{"compound": "beta-copper(I) tetraiodomercurate(II)", "space_group": "I-42m", "method": "r²SCAN+rVV10", "D_calc [g/cm³]": 6.18, "decomposition energy (negative if stable) [meV atom⁻¹]": -3, "E_coh [eV/atom]": 2.36, "expt.": "density = 6.116 g/cm³ (tetragonal (red))"}
{"compound": "V8BaO20", "space_group": "P2", "method": "r²SCAN+U", "formation enthalpy [eV/atom]": -2.43}
{"compound": "ErSmCl6", "space_group": "P-3", "method": "HSE", "remark": "4f levels left out", "theoretical direct gap E_g^dir [eV]": 5.33}
{"compound": "lithium cyanate", "space_group": "Cm", "method": "r²SCAN+rVV10", "V/N [Å³/atom]": 10.3}
{"compound": "VTiF6", "space_group": "Fm-3m", "method": "HSE", "theoretical direct gap E_g^dir [eV]": 1.31}
{"compound": "NbO2I", "space_group": "Pnma", "method": "HSE", "theoretical E_g [eV]": 1.86}
{"compound": "Mg2PbAs2", "space_group": "P-3m1", "method": "r²SCAN+rVV10", "net magnetic moment μ [μ_B/atom]": 0.00}
{"compound": "CrAlSbO6", "space_group": "P-31c", "method": "GGA-PBE", "largest atomic magnetic moment [μ_B]": 1.86, "J_s [T]": 0.26, "modulus of the electron spin polarization P(E_F) [%]": 100, "ferromagnetic stabilization energy relative to the lowest competing magnetic order [meV per magnetic atom]": 25.3}
{"compound": "U4Li3O12", "space_group": "Im-3", "method": "r²SCAN", "D_calc [g/cm³]": 7.53, "decomposition energy (negative if stable) [meV atom⁻¹]": 30, "E_coh [eV/atom]": 6.38, "DOS(E_F) [per eV per atom]": 0.76}
{"compound": "TaTiAlO6", "space_group": "Fdd2", "method": "GGA-PBE", "formation enthalpy [eV/atom]": -2.95}
{"compound": "ScNa4O2F3", "space_group": "C2/m", "method": "r²SCAN", "net magnetic moment μ [μ_B/atom]": 0.00}
{"compound": "europium diselenide", "space_group": "Fddd", "method": "r²SCAN+rVV10", "net magnetic moment μ [μ_B/atom]": 2.22, "expt.": "EuSe2 (tetragonal, I4/mcm): saturation moment per atom = 2.333 μB (single crystal, in a saturating field, 2 K, isothermal magnetisation)"}
{"compound": "NbTi2Mg2N5", "space_group": "I4_1/a", "method": "r²SCAN", "net magnetic moment μ [μ_B/atom]": 0.00}
{"compound": "InPd2Dy2", "space_group": "P4/mbm", "method": "GGA-PBE", "D_calc [g/cm³]": 9.75, "decomposition energy (negative if stable) [meV atom⁻¹]": -13, "DOS(E_F) [per eV per atom]": 0.55}
{"compound": "LaAgF4", "space_group": "P4/mmm", "method": "r²SCAN", "decomposition energy per F2 released [eV per molecule]": 3.95, "weight fraction released as F2 in the first step [%]": 1.8}
{"compound": "Cu2Sb-type MnAlGe", "space_group": "P4/nmm", "method": "r²SCAN+rVV10", "D_calc [g/cm³]": 5.81, "decomposition energy (negative if stable) [meV atom⁻¹]": 3, "E_coh [eV/atom]": 3.97, "DOS(E_F) [per eV per atom]": 0.30, "expt.": "density = 5.65 g/cm³ (tetragonal)"}
{"compound": "rock-salt ErSb", "space_group": "Fm-3m", "method": "r²SCAN+rVV10", "energy released on N2 uptake [eV per molecule]": 3.22}
{"compound": "Sr5P3O12Br", "space_group": "P6_3/m", "method": "r²SCAN", "D_calc [g/cm³]": 4.28, "decomposition energy (negative if stable) [meV atom⁻¹]": -17, "E_coh [eV/atom]": 5.72}
{"compound": "Mg2Sr2LiN3", "space_group": "P6_3/mmc", "method": "PBEsol, fully quasi-harmonic", "direction-averaged CLTE (PBEsol, full QHA, T = 300 K) [×10⁻⁶ K⁻¹]": 16.4}
{"compound": "dichromium pentoxide", "space_group": "C2/m", "method": "r²SCAN+U", "V/N [Å³/atom]": 13.2}
{"compound": "Os6GaB3", "space_group": "P63/mmc", "method": "r²SCAN", "bulk modulus B_0 [GPa]": 340}
{"compound": "Hf2NiBe3", "space_group": "R-3m", "method": "r²SCAN", "V/N [Å³/atom]": 12.8}
{"compound": "IrMgSr2O6", "space_group": "C2/m", "method": "r²SCAN", "V/N [Å³/atom]": 12.3}
{"compound": "Y3CoNi2Ga3", "space_group": "P-62m", "system": "no spin", "method": "r²SCAN", "formation enthalpy [eV/atom]": -0.53}